Calculated properties

When La5Ge3 [P6_3/mcm] is calculated with SevenNet-l3i5 (machine-learned potential), the formation enthalpy is -0.7 eV per atom.
When Mg4As2S [P-6m2] is calculated with PBEsol+SOC, the formation enthalpy is -0.6 eV per atom.
We ran PBE on Rb2WCl6 [Fm-3m] and found that its formation enthalpy is -1.4 eV per atom. When Rb2WCl6 (Fm-3m) is measured, the formation enthalpy is -1429 kJ/mol (single crystal, 298 K).
When platinum monogermanide [F-43m] is calculated with PBEsol, the formation enthalpy is -0.1 eV per atom. When PtGe (Pnma) is measured, the formation enthalpy is -0.4705 eV/atom (direct synthesis calorimetry).